| Compound | Space group | System | Method | Remark | Result | observed |
|---|---|---|---|---|---|---|
| alpha-quartz silica | P3221, No. 154 | - | DFT-PBEsol | - | E − E(C2221) -0.640 meV/atom | - |
| TiPd2O6 | P-31m, No. 162 | keeping the ZrPd2O6 lattice | AK13 | - | calculated E_g 0.94 eV | - |
| SrSnO3 (strontium stannate) | R-3c, No. 167 | - | DFT-r2SCAN | - | volume 13.3 Å³ per atom | SrSnO3 (Pnma): volume = 13.13 Å³/atom (diffraction) |
| MgCdZnTe2Se | C2 | - | DFT-PBEsol | - | calculated lowest direct bandgap 1.177 eV | - |
| LiCa4B3N6 | Im-3m, No. 229 | - | DFT-PBEsol | - | mean clamped-ion dielectric constant 4.532; isotropically averaged refractive index n(λ → ∞) 2.129; birefringence n_∥ − n_⊥ relative to the optic axis 0.000 | - |
| ScTiCu | P4/nmm | - | BEEF-vdW | - | density of states N(E) averaged over approximately E_F ± 0.2 eV 1.251 states/eV per atom | - |
| Pt2Cu | P63/mmc | - | r2SCAN-L | - | volume 14.6 Å³ per atom | - |
| CsAuSe | Cmcm, No. 63 | - | DFT-PBEsol | - | ΔH_f -0.72 eV per atom | - |
| SrMoF6 | I4/m, No. 87 | uniaxial [110] strain of +2% | DFT-PBEsol | - | magnetization M 0.25 μ_B/atom | - |
| monoclinic nickel tungstate | - | - | DFT-r2SCAN | not the ground state | lowest optical phonon frequency at Γ (imaginary shown as negative) 96.28 cm⁻¹ | - |
| Na2NiSnTe4 | I-4, No. 82 | - | HISS+SOC | - | calculated lowest direct bandgap 1.066 eV; hole effective mass (harmonic mean over directions) 0.700 m_e | - |
| HfNbSi2As2 | P4mm, No. 99 | - | DFT-HSE06 | without LO-TO splitting | highest optical phonon frequency at Γ 387 cm⁻¹ | - |
| Co6Zn3SiGe2 | Cmmm, No. 65 | - | MACE-MPA-0 (machine-learned potential) | - | ΔH_f -0.20 eV per atom | - |
| Zr2PbGeS6Se2 | Cm, No. 8 | -0.5% biaxial strain parallel to (100) | rVV10 | - | volume 24.3 Å³ per atom | - |
| La3NAs2 | Immm, No. 71 | - | DFT-HSE06 | without LO-TO splitting | highest optical phonon frequency at Γ 280 cm⁻¹ | - |
| AlTiZnGa | Pmmm, No. 47 | - | DFT-r2SCAN | - | volume 14.9 Å³ per atom | - |
| CdHgZnS3 | P3m1, No. 156 | - | PET-MAD-S 1.6 (machine-learned potential) | - | bulk modulus 62 GPa | - |
| Pd3PtAg2S6 | P-3m1, No. 164 | under an applied pressure of 16 GPa | DFT-HSE06 | without LO-TO splitting | highest optical phonon frequency at Γ 405 cm⁻¹ | - |
| AuCuInGaTe4 | I-4, No. 82 | - | PBE0 | - | volume 30.2 Å³ per atom | - |
| BePd2 | I4/mmm | - | DFT-r2SCAN | - | bulk resistivity at room temperature 3.4 μΩ-cm | - |
| Ag2HgCl2Br2 | C2 | - | DFT-r2SCAN | - | conduction-band effective mass 0.34 m_e | - |
| ordered In0.25Al0.75N | P3m1, No. 156 | +2.4% biaxial strain parallel to (0001) | DFT (LDA) | - | strain-induced change in total energy 14.86 meV/atom; average in-plane stress (σ_xx + σ_yy)/2 (tensile > 0) 8.467 GPa | - |
| GaAl5P6 | C222, No. 21 | - | DFT-r2SCAN | without LO-TO splitting | highest optical phonon frequency at Γ 460 cm⁻¹ | - |
| VPt2S5Se | P3m1, No. 156 | - | LAK | - | magnetization M 0.11 μ_B/atom | - |
| HfSeTe | P3m1, No. 156 | under an applied pressure of 1.5 GPa | r2SCAN+D3(BJ) | - | volume 26.6 Å³ per atom | - |
| Sr2TiRuO6 | Fm-3m | - | WC | doubtful: it includes the strain energy of another functional's geometry | E_mix (ref. SrTiO3 and SrRuO3, both Pm-3m) -37.05 meV/atom | - |
| AgTaNbMo3 | Cmm2, No. 35 | - | DFT-PBEsol | - | density of states N(E) averaged over approximately E_F ± 0.2 eV 0.765 states/eV per atom; Voigt–Reuss–Hill shear modulus 47.34 GPa; Hill Young's modulus E_H 132.3 GPa; direction-averaged Drude plasma frequency 6.079 eV; ⟨ρλ⟩ (orientational average) 7.811 10⁻¹⁶ Ω m²; Poisson's ratio (Voigt–Reuss–Hill average) 0.397 | - |
| NaTi2BiO6 | R3, No. 146 | - | OFR2 | doubtful: it includes the strain energy of another functional's geometry | ΔH_f -2.54 eV per atom | - |
| Mg4LaZn | P4/mmm, No. 123 | - | WC | - | volume 22.8 Å³ per atom | - |
| Cu3AgBr4 | P-43m | - | GFN1-xTB (tight binding) | - | calculated E_g 2.10 eV | - |
| Pb3CdTeS3 | Pmmm | - | r2SCAN+rVV10+SOC | - | volume 26.8 Å³ per atom | - |
| HfTiSe2Te2 | Pm, No. 6 | - | r2SCAN+D3(BJ) | - | density of states N(E) averaged over approximately E_F ± 0.2 eV 0.261 states/eV per atom | - |